Q: What does an estimate of Ce³⁺'s light (PBEsol ΔSCF and a learned potential's force constants) give for CaYSi4N7 (space group P63)?
A: The estimated Ce³⁺ Stokes shift is 0.34 eV and the predicted full width at half maximum of each of the two Ce³⁺ emission sub-bands at 300 K is 259 meV.

Q: What does an estimate of Ce³⁺'s light (PBEsol ΔSCF and a learned potential's force constants) give for Ca2SiO4 (space group Fddd)?
A: The estimated Ce³⁺ Stokes shift is 0.40 eV and the predicted full width at half maximum of each of the two Ce³⁺ emission sub-bands at 300 K is 257 meV.

Q: What does an estimate of Ce³⁺'s light (PBEsol ΔSCF and a learned potential's force constants) give for Li₂CaSiO₄ (space group I-42m)?
A: The estimated Ce³⁺ Stokes shift is 0.19 eV and the predicted full width at half maximum of each of the two Ce³⁺ emission sub-bands at 300 K is 181 meV.

Q: What does an estimate of Ce³⁺'s light (PBEsol ΔSCF and a learned potential's force constants) give for orthorhombic CsCaI3 (space group Pnma)?
A: The estimated Ce³⁺ Stokes shift is 0.16 eV and the predicted full width at half maximum of each of the two Ce³⁺ emission sub-bands at 300 K is 151 meV.

Task: estimate the an estimate of Ce³⁺'s light (PBEsol ΔSCF and a learned potential's force constants) result for Sr₂MgGe₂O₇ (space group P-42₁m).
Answer: estimated Ce³⁺ Stokes shift 0.30 eV and predicted full width at half maximum of each of the two Ce³⁺ emission sub-bands at 300 K 220 meV